Compound; Symmetry; measured; Theory; Remark; Result
monoclinic SnZnCu2Te3Se; Cm; -; DFT-HSE06; -; "calculated E_g (direct) 0.53 eV; calculated E_g (with SOC) 0.25 eV; calculated direct gap E_g,dir with spin-orbit coupling included 0.37 eV"
rhombohedral Y2CaK7B15O30; R32; -; DFT-HSE06; -; "calculated E_g (direct) 6.17 eV; calculated E_g (with SOC) 6.15 eV"
rhombohedral ordered Cd0.2Zn0.8Se; R3m; Cd0.2Zn0.8Se (alloy, zincblende, F-43m): band gap = 2.37 eV (film, 300 K, spectroscopic ellipsometry); DFT-HSE06; -; "calculated E_g (direct) 1.91 eV; calculated E_g (with SOC) 1.76 eV; calculated direct gap E_g,dir with spin-orbit coupling included 1.76 eV"
trigonal Sr4Ba2N3I3; P-3m1; -; DFT-HSE06; -; "calculated E_g (direct) 1.94 eV; calculated E_g (with SOC) 1.94 eV; calculated direct gap E_g,dir with spin-orbit coupling included 1.94 eV"
KLiSO4; P31c; -; DFT-HSE06; -; "calculated E_g (direct) 7.27 eV; calculated E_g (with SOC) 7.26 eV"
tetragonal BaB2C2; I4/mcm; -; DFT-HSE06; -; "calculated E_g (direct) 0.88 eV; calculated E_g (with SOC) 0.40 eV; calculated direct gap E_g,dir with spin-orbit coupling included 0.88 eV"
cubic Ru2Cd2O7; Fd-3m; -; DFT-HSE06; -; calculated E_g (direct) 1.54 eV
trigonal NpCaCsBr6; P-31c; -; DFT-HSE06; -; calculated E_g (direct) 3.83 eV
rhombohedral MnMgLi2F6; R3; -; DFT-HSE06; -; calculated E_g (direct) 5.99 eV
orthorhombic MgBa2As2; Ibam; -; DFT-HSE06; -; "calculated E_g (direct) 1.24 eV; calculated E_g (with SOC) 1.24 eV"
triclinic WBaN3; P1; -; DFT-HSE06; -; "calculated E_g (direct) 2.47 eV; calculated E_g (with SOC) 2.19 eV; calculated direct gap E_g,dir with spin-orbit coupling included 2.33 eV"
trigonal ordered Cd0.25Zn0.75O; P3m1; Cd0.25Zn0.75O (alloy, P63mc): band gap = 2.46 eV (film, near-band-edge luminescence); DFT-HSE06; -; "calculated E_g (direct) 1.70 eV; calculated E_g (with SOC) 1.69 eV"
triclinic RuHg2KBr8; P-1; -; DFT-HSE06; -; calculated E_g (direct) 1.86 eV
monoclinic Be2CdKF8; C2/m; -; DFT-HSE06; -; calculated E_g (direct) 2.79 eV
triclinic In3ZnAsSe4; P1; -; DFT-HSE06; -; "calculated E_g (direct) 1.67 eV; calculated E_g (with SOC) 1.57 eV"
HoHS; P-6m2; -; DFT-r2SCAN; 4f levels left out; calculated E_g (direct) 2.62 eV